Calculated properties

We ran DFT-r2SCAN on the lanthanum lutetium vanadium oxide LaLuV2O8 [I-4m2] (-0.5% biaxial strain in the (001) plane) and found that its V/N is 14 Å³ per atom.
When Sr2LuBiO6 [Fm-3m] is calculated with DFT-HSE06, the V/N is 15 Å³ per atom.
When intermetallic RuNi3Al4 [P4/mmm] is calculated with OFR2, the V/N is 12 Å³ per atom.
When intermetallic LaSc2Zn [P4mm] is calculated with N12, the V/N is 25 Å³ per atom.
When K2VI3F [Immm] is calculated with DFT-r2SCAN, the V/N is 32 Å³ per atom.
We ran DFT-PBEsol on K4Rb2Au4BrCl [I-4m2] and found that its V/N is 30 Å³ per atom.
When ordered Sn0.5Ge0.5 [Cmc2_1] is calculated with DFT-r2SCAN, the V/N is 28 Å³ per atom.
We ran DFT-r2SCAN on the zirconium carbide Zr6C5 [C2/m] and found that its V/N is 14 Å³ per atom.
When BaMgGe [P4/nmm] is calculated with DFT-PBEsol, the V/N is 28 Å³ per atom. Experiment gives BaMgGe (P4/nmm) a volume of 28.42 Å³/atom (diffraction).
We ran PET-OMat-S (machine-learned potential) on intermetallic RbSrMgIn [F-43m] and found that its V/N is 39 Å³ per atom.
When SnMgSSe [P-4m2] is calculated with DFT-r2SCAN, the V/N is 30 Å³ per atom.
When kesterite-type Cu2ZnSnS4 (+1.2% biaxial strain in the (001) plane) is calculated with r2SCAN+SOC, the V/N is 20 Å³ per atom. When unstrained Cu2ZnSnS4 (I-4) is measured, the volume is 20.02 Å³/atom (293 K, diffraction).
When the magnesium lanthanum tantalum oxide Mg2LaTaO6 [R-3] is calculated with DFT-HSE06, the V/N is 13 Å³ per atom.
When intermetallic SrIrZn [P-6m2] is calculated with mBEEF, the V/N is 23 Å³ per atom.
When Si2CSn [Fmm2] is calculated with WC, the V/N is 19 Å³ per atom.
We ran DFT-PBEsol on CuGa5O8 [F-43m] and found that its V/N is 10 Å³ per atom.
We ran DFT-HSE06 on intermetallic Zr2MoPt [Fm-3m] and found that its V/N is 18 Å³ per atom.
When Rb4HClBr2 [P2/m] is calculated with CHGNet 0.3.0+D3(BJ) (machine-learned potential), the V/N is 37 Å³ per atom.
We ran BEEF-vdW on ordered ZrSSe0.5Te0.5 [P3m1] and found that its V/N is 27 Å³ per atom.
We ran SevenNet-l3i5 (machine-learned potential) on ReB2 [P63/mmc] and found that its V/N is 9 Å³ per atom.
When SnGe7Pb4 [P3m1] is calculated with HISS, the V/N is 29 Å³ per atom.
We ran vdW-DF3-opt1 on ordered Ga0.25Al0.75N [R3m] (at 4 GPa) and found that its V/N is 11 Å³ per atom.
We ran DFT-PBEsol on intermetallic IrCu8 [I4/mmm] (+0.75% uniaxial strain along [110]) and found that its V/N is 12 Å³ per atom.
We ran AFQMC on cubic ZnSe and found that its V/N is 23 Å³ per atom. Experimentally, it has a volume of 22.55 Å³/atom (diffraction).